{"formula": "KNaCd2Bi2", "sg": "P4mm", "case": "on the lattice of KNaMg2Bi2", "xc": "DFT-r2SCAN", "remark": "without LO-TO splitting", "top zone-centre optical mode [1/cm]": 137}
{"formula": "orthorhombic ruthenium copper platinum oxide Ru2CuPtO8", "sg": "Immm", "case": "-1% (100) biaxial strain", "xc": "DFT-PBEsol", "remark": "without LO-TO splitting", "top zone-centre optical mode [1/cm]": 752}
{"formula": "orthorhombic Ag2AsS3", "sg": "Imm2", "case": "(100) biaxial strain, ε∥ = -4.5%, ε⊥ = 0", "xc": "DFT-HSE06", "remark": "doubtful: it relaxed to a cell whose proportions differ from the given one's by over 8%", "electronic DOS in a window of about ±0.2 eV centered on the Fermi energy [states/eV per atom]": 0.093, "strain energy [meV/atom]": 32.78, "average in-plane stress (tensile positive) [GPa]": -5.519}
{"formula": "tetragonal HfCo2Cu intermetallic", "sg": "P4/mmm", "xc": "DFT-HSE06", "remark": "doubtful: it includes the strain energy of another functional's geometry", "formation enthalpy [eV atom⁻¹]": -0.05}
{"formula": "cubic TiIrCuAl intermetallic", "sg": "F-43m", "xc": "AM05", "cell volume per atom [A^3/atom]": 13.7}
{"formula": "hexagonal hafnium zinc nitride Hf2ZnN", "sg": "P63/mmc", "case": "under an applied pressure of 3 GPa", "xc": "r2SCAN+SOC", "computed band gap Eg [eV]": 0.00}
{"formula": "half-Heusler ZrPtSn", "case": "+1.5% axial strain in the [001] direction", "xc": "DFT-PBEsol", "computed direct band gap [eV]": 1.561}
{"formula": "rhombohedral palladium telluride PdTe", "sg": "R-3m", "xc": "PBEsol+DMFT", "largest local d moment surviving at long times in the paramagnet [μ_B]": 0.011, "maximum short-time (τ = 0) d-shell moment [μ_B]": 0.756, "mass enhancement factor": 1.022}
{"formula": "hexagonal RuCuAl2 intermetallic", "sg": "P63mc", "xc": "DFT-PBEsol", "G_VRH [GPa]": 55.76, "aggregate Young's modulus Y (VRH) [GPa]": 148.6, "stiffness matrix element C11 [GPa]": 255.3, "stiffness matrix element C12 [GPa]": 101.7, "stiffness matrix element C13 [GPa]": 90.59, "stiffness matrix element C33 [GPa]": 253.0}
{"formula": "Mg2CdZnSe4", "sg": "Cm", "xc": "DFT-HSE06", "density [g/cm3]": 4.296, "mean nearest-neighbour distance [Å]": 2.535, "a-axis length [Å]": 15.51, "lattice parameter b [Å]": 4.201, "lattice constant c [Å]": 7.275, "∠(a, c) of the conventional cell [°]": 117.8}
{"formula": "orthorhombic silver iron tin sulfide Ag2FeSnS4", "sg": "Fmm2", "xc": "PET-OMat-S (machine-learned potential)", "formation enthalpy [eV atom⁻¹]": -0.25, "expt.": "Ag2FeSnS4 (phase not stated): formation enthalpy = -322.1 kJ/mol (298 K, EMF)"}
{"formula": "hexagonal niobium titanium aluminum carbide Nb2TiAlC2", "sg": "P63mc", "xc": "DFT-HSE06", "electronic DOS in a window of about ±0.4 eV centered on the Fermi energy [states/eV per atom]": 0.251}
{"formula": "dhcp Pd", "sg": "P63/mmc", "xc": "RPA@r2SCAN", "ΔE vs. FCC [meV/atom]": 10.69}
{"formula": "trigonal titanium oxide Ti6O", "sg": "P-31m", "xc": "DFT-r2SCAN", "ρab (phonon-limited, 300 K) [μΩ·cm]": 91.94, "c-axis resistivity due to electron-phonon scattering at 300 K [μΩ·cm]": 41.71, "electron-phonon coupling parameter": 0.394, "conduction-electron mean free path at 300 K [nm]": 3.037}
{"formula": "Na3Sr3AsSb2", "sg": "P-62m", "case": "at 4.5 GPa", "xc": "DFT-r2SCAN", "cell volume per atom [A^3/atom]": 27.3}
{"formula": "trigonal Zr2N2Se", "sg": "P-3m1", "xc": "LC-ωPBE", "computed band gap Eg [eV]": 5.76}
{"formula": "Sr2AuSb", "sg": "P4/mmm", "xc": "DFT-r2SCAN", "formation enthalpy [eV atom⁻¹]": -0.97}
{"formula": "hexagonal francium yttrium sulfide FrYS2", "sg": "P63/mmc", "xc": "DFT-r2SCAN", "density [g/cm3]": 5.219, "mean nearest-neighbour distance [Å]": 2.974, "a-axis length [Å]": 4.105, "lattice constant c [Å]": 16.40, "mean Y-site bond distance (CN = 6) [Å]": 2.782}
{"formula": "tetragonal BaWO4", "case": "under an applied pressure of 4.5 GPa", "xc": "DFT-PBEsol", "static k value": 9.2, "expt.": "BaWO4 (I41/a) at ambient pressure: static permittivity = 8.4 (powder, microwave permittivity measurement)"}
{"formula": "beta-Lu2Si2O7", "xc": "DFT-HSE06", "computed band gap Eg [eV]": 6.51, "expt.": "optical gap = 7.15 eV (10 K, exciton peak in synchrotron VUV luminescence excitation)"}
{"formula": "cubic Ta3Pd intermetallic", "sg": "Pm-3n", "xc": "WC", "cell volume per atom [A^3/atom]": 17.0}
{"formula": "cubic V7Cu intermetallic", "sg": "Im-3m", "xc": "r2SCAN-L", "cell volume per atom [A^3/atom]": 13.1}
{"formula": "monoclinic cesium lithium gold bromide CsLi2Au3Br6", "sg": "C2/m", "xc": "B1WC", "computed direct band gap [eV]": 3.765}
{"formula": "2H-SiC", "sg": "P63mc", "xc": "DFT-r2SCAN", "static k value": 10.0, "expt.": "SiC (4H, P63mc): static permittivity = 10.1 (298 K)"}